{"compound": "CsRbBi2F8", "space_group": "C2", "method": "LDA", "remark": "doubtful", "average electron effective mass [m_e]": 1.30}
{"compound": "beta-Ga2Se3", "space_group": "Cc", "system": "+1.5% biaxial strain in the (010) plane", "experiment": "Ga2Se3 (Cc): a = 6.66 Å (diffraction structure determination, on the paper's own axes)", "method": "r²SCAN", "lattice parameter a [angstrom]": 6.824, "lattice constant b [angstrom]": 11.72, "c lattice constant [angstrom]": 6.794, "mass per unit volume [g/cm3]": 4.854, "avg. NN distance rNN [angstrom]": 2.391, "shortest Se–neighbor distance in the first coordination shell [angstrom]": 2.342}
{"compound": "trigonal Ag1 Sc1 Se2", "space_group": "P-3m1, No. 164", "method": "PET-OMAD-S (machine-learned potential)", "bulk modulus K [GPa]": 71}
{"compound": "trigonal Al3 As3 S1 Se2 Si3", "space_group": "P31m, No. 157", "method": "PET-OMat-S+D3(BJ) (machine-learned potential)", "mean atomic volume [Å³ per atom]": 23}
{"compound": "tetragonal Br1 Cd1 I2 K1", "space_group": "P4/mmm, No. 123", "method": "PET-MAD-S 1.6 (machine-learned potential)", "lowest ω_opt(Γ) (< 0 if imaginary) [cm^-1]": -32.89}
{"compound": "Cu3Si", "space_group": "Cmmm", "method": "r²SCAN", "mean atomic volume [Å³ per atom]": 12}
{"compound": "cubic Cu1 Rh1 Sc1 Zr1", "space_group": "F-43m, No. 216", "system": "under an applied pressure of 6 GPa", "method": "GGA-PBEsol", "remark": "without LO-TO splitting", "highest phonon wavenumber at q = 0 (without LO–TO splitting) [cm^-1]": 246}
{"compound": "orthorhombic Mo2 Ru1 Ti1", "space_group": "Immm, No. 71", "method": "r²SCAN", "mean atomic volume [Å³ per atom]": 15}
{"compound": "CuS2Cl", "space_group": "C2221", "method": "vdW-DF3-opt2", "calculated band gap [eV]": 0.7}
{"compound": "ZrVBr6", "space_group": "P-31m", "system": "at 3 GPa", "method": "PBEsol+DMFT", "long-time d-shell moment in the paramagnet (maximum over sites) [μB]": 2.896, "largest instantaneous d-shell magnetic moment [μB]": 3.043}
{"compound": "Bi2O3", "space_group": "P-421c", "method": "GGA-PBEsol", "remark": "without LO-TO splitting", "highest phonon wavenumber at q = 0 (without LO–TO splitting) [cm^-1]": 604}
{"compound": "hexagonal C1 Ni1 V1", "space_group": "P-62m, No. 189", "method": "HSE", "calculated band gap [eV]": 0.0}
{"compound": "KAgSnCl6", "space_group": "P312", "method": "PET-OMat-S (machine-learned potential)", "lowest ω_opt(Γ) (< 0 if imaginary) [cm^-1]": 16.84}
{"compound": "tetragonal C4 Ge1 Pb5", "space_group": "I-4m2, No. 119", "system": "(001)-plane biaxial strain: +1%, cell clamped out of plane", "method": "PET-OMat-S (machine-learned potential)", "strain-induced change in total energy [meV atom⁻¹]": 1.994, "avg. in-plane stress (+ = tension) [GPa]": 1.441}
{"compound": "Sn2As2STe4", "space_group": "P-3m1", "method": "LDA", "arithmetic mean of the Voigt and Reuss shear moduli [GPa]": 30.75, "E_Hill [GPa]": 76.06, "elastic stiffness c11 [GPa]": 100.4, "elastic stiffness c12 [GPa]": 26.63, "elastic stiffness c13 [GPa]": 33.66}
{"compound": "rhombohedral S2 Se3 Te2 Zn7", "space_group": "R3m, No. 160", "method": "PET-OMAD-S (machine-learned potential)", "arithmetic mean of the Voigt and Reuss shear moduli [GPa]": 27.13, "E_Hill [GPa]": 70.76, "elastic stiffness c11 [GPa]": 102.6, "elastic stiffness c12 [GPa]": 40.87, "elastic stiffness c13 [GPa]": 35.71, "elastic stiffness c33 [GPa]": 111.8}
{"compound": "hexagonal Al2 Ca1 Ni3", "space_group": "P6/mmm, No. 191", "method": "GGA-PBEsol", "formation energy from the elements [eV per atom]": -0.5}
{"compound": "La4SnGe3", "space_group": "Cm", "method": "WC", "electronic DOS in a window of about ±0.2 eV centered on the Fermi energy [states/eV per atom]": 0.839}
{"compound": "tetragonal Al1 Cu1 Ga1", "space_group": "P4/nmm, No. 129", "method": "optB86b-vdW", "formation energy from the elements [eV per atom]": -0.1}
{"compound": "trigonal Se6 Sn1 Ta1 Ti1", "space_group": "P3m1, No. 156", "method": "LDA", "electronic DOS in a window of about ±0.2 eV centered on the Fermi energy [states/eV per atom]": 0.370}
{"compound": "orthorhombic Mg1 N1 Y3", "space_group": "Pmmm, No. 47", "method": "GGA-PBEsol", "mean atomic volume [Å³ per atom]": 23}
{"compound": "orthorhombic Ir2 Pd1 Zn3", "space_group": "Cmmm, No. 65", "method": "r²SCAN", "remark": "without LO-TO splitting", "highest phonon wavenumber at q = 0 (without LO–TO splitting) [cm^-1]": 233}
{"compound": "hexagonal As1 C1 Mo1 Ti1", "space_group": "P-6m2, No. 187", "system": "constrained to the TiNbCAs lattice", "method": "HSE", "electronic DOS in a window of about ±0.2 eV centered on the Fermi energy [states/eV per atom]": 0.338}
{"compound": "Na3LiO2", "space_group": "P-4m2", "method": "GGA-PBEsol", "mean atomic volume [Å³ per atom]": 13}